Crystal & Space group & Case & Method & Remark & Result & lab value \\
\hline
Co2CuS4 & #141 & Bi_{Cu}, 1-in-4 replacement & PBE & - & DOS within ~0.4 eV of EF 0.376 states/eV per atom & - \\
GeSiSn & #156 & - & PBEsol & - & a 4.172 Å; unit-cell edge length c 10.21 Å & - \\
CdTe & - & (110) surface slab, ≈9 Å thick, Te → Se substitution at the outermost Te sites & LDA & - & E_vac − E_VBM 5.7 eV & - \\
HfO4W & #65 & - & PBEsol & - & heat of formation -2.6 eV per atom & - \\
LaScTl9Y & #156 & - & PW91 & - & DOS within ~0.4 eV of EF 0.543 states/eV per atom & - \\
LaGa2 & - & (10-11) film, about 9 Å thick & PBEsol & - & DOS within ~0.2 eV of EF 0.681 states/eV per atom & - \\
Be2Pb2AsP3 & R3m & - & PET-OMAD-S (machine-learned potential) & - & Voigt–Reuss–Hill shear modulus 32.57 GPa; Hill Young's modulus EH 83.62 GPa; C11 111.6 GPa; C12 38.26 GPa; C13 36.98 GPa; C33 133.5 GPa & - \\
AsGa2P & #156 & - & PBEsol & - & mean atomic volume 21 Å3/atom & - \\
TiAl2 & Cmmm & (010) surface, 6.1 Å film & PBE & - & WF 4.2 eV & - \\
NaSc3HgSbAs3 & R3m & - & PBE & doubtful: the gap is so narrow that the bands may be inverted & electron effective mass m* 0.14 m0 & - \\
AsGa4PSb2 & #1 & Ga_{Sb}^0 (site 1 of 2), supercell of 32 atoms & r²SCAN & - & average nearest-neighbor outward relaxation at the defect site -0.163 Å; largest displacement magnitude among host-lattice atoms 0.208 Å & - \\
cubic PdSe2 (001) surface & - & 9.4 Å thick & r²SCAN & - & WF 5.0 eV & PdSe2 (puckered pentagonal layered, Pbca): work function 4.88 eV (film, 20 layers, Kelvin probe force microscopy) \\
Ru2CoCuAl8 & P4/mmm & Fe substituting for Ru (next to 8 Al and 2 Co), 1 in 8 & PBEsol & - & DOS within ~0.4 eV of EF 0.423 states/eV per atom & - \\
LaNbO4 (001) surface & #88 & 11.7 Å thick & r²SCAN & - & E_vac − E_VBM 7.2 eV & - \\
rock salt ClK & #225 & - & LDA & - & calculated bandgap 5.2 eV & band gap 8.7 eV (single crystal, direct) \\
CdTi2 (110) surface & #139 & 8.1 Å thick & PET-OMat-S (machine-learned potential) & - & surface energy γ 1.5 J m⁻² & - \\